We ran PET-OMat-S+D3(BJ) (machine-learned potential) on CrBr2 (space group P42/mnm) and found that its volume per atom is 25.7 Å³/atom.
We ran DFT-PBEsol on Sr4Rh2Au2CN (space group I4/mmm) and found that its volume per atom is 21.7 Å³/atom.
When InGa3Te3S (space group Cm) is calculated with HSE06+D3, the volume per atom is 29.9 Å³/atom.
We ran r²SCAN+D3(BJ) on ZrSnPtSe3Te3 (space group Cm) and found that its volume per atom is 26.8 Å³/atom.
When Ba3Sr3SnPb2Ge3 (space group C2) is calculated with DFT-PBEsol, the volume per atom is 33.6 Å³/atom.
We ran r²SCAN+rVV10 on Ca3IrAl3Si2 (space group P-62m) and found that its volume per atom is 19.6 Å³/atom.
We ran optB88-vdW on W4S6TeSe (space group Pm) and found that its volume per atom is 19.8 Å³/atom.
We ran EAM (force field) on FePd3Ni4 (space group I4/mmm) and found that its volume per atom is 12.7 Å³/atom.
We ran DFT-PBEsol on ordered MoAs0.25P0.75 (space group Pm) and found that its volume per atom is 14.6 Å³/atom.
In the lab, MnAuSb (F-43m) shows a volume of 21.58 Å³/atom (diffraction). We ran BEEF-vdW on MnAuSb (space group F-43m) and found that its volume per atom is 23.1 Å³/atom.
As measured, GeO2 (P42/mnm) has a volume of 9.23 Å³/atom (diffraction). When GeO2 (space group Pnma) is calculated with DFT-HSE06, the volume per atom is 12.9 Å³/atom.
When Co5RuGe2Si (space group Amm2) is calculated with DFT-PBEsol, the volume per atom is 11.5 Å³/atom.